Simulation summary

ordered Si0.5Ge0.5 (P3m1), at 4.5 GPa by GW (G0W0@PBEsol) => calculated bandgap energy 0.89 eV; vs experimental value: Si0.5Ge0.5 (alloy, amorphous): optical gap = 1.43 eV (film, hydrogenated a-Si,Ge:H, about 50 at.% Ge, magnetron sputtered, Tauc plot)
MgScZr (P3m1) by revTPSS => average DOS within approximately ±0.2 eV of the Fermi level 1.133 states/eV per atom
molybdenum diarsenide (C2/m), +0.8% biaxial strain in the (001) plane by DFT (PBEsol) => V/N 16.7 Å3/atom; vs experimental value: unstrained MoAs2 (C2): volume = 16.77 Å³/atom (diffraction)
Ti3Sb (Pm-3m) by rSCAN => calculated bandgap energy 0.00 eV; vs experimental value: Ti3Sb (Pm-3n): band gap = 0 eV (a metal, no gap)
BeSiB (F-43m) by r2SCAN meta-GGA => enthalpy of formation 0.41 eV per atom
TlZnInI2Br4 (C2) by r2SCAN+D3(BJ)-ATM => V/N 34.6 Å3/atom
ordered In2Sb0.5As0.5Bi (I-4) by r2SCAN meta-GGA => average DOS within approximately ±0.2 eV of the Fermi level 0.022 states/eV per atom
IrPdAl4 (C2/m) by MACE-MPA-0 (machine-learned potential) => V/N 14.5 Å3/atom
ordered Ba0.75Ca0.25Te (Cmmm), -1% biaxial strain in the (001) plane by DFT-LDA => V/N 37.5 Å3/atom
T-yttrium niobate, +0.75% uniaxial strain along [001] by MACE-MPA-0 (machine-learned potential) => V/N 13.0 Å3/atom; vs experimental value: unstrained YNbO4 (C2/c): volume = 12.36 Å³/atom (diffraction)
NiCuAl (Cmcm), -2.4% biaxial strain in the (010) plane by r2SCAN meta-GGA => lowest zone-center optical phonon frequency (negative if imaginary) 87.75 1/cm
YInSe3 (R3c) by SevenNet-0 (machine-learned potential) => bulk modulus K 53 GPa
InB5Sb6 (P3m1) by DFT (PBEsol) => enthalpy of formation 0.38 eV per atom
NaIrS2 (R3m) by PET-MAD-S 1.6 (machine-learned potential) => V/N 18.1 Å3/atom
NaYPoTe (R-3m) by DFT (PBEsol) => me* 0.43 m0
In2Al5P7 (I-4m2) by rMS-RPBEl => me* 0.38 m0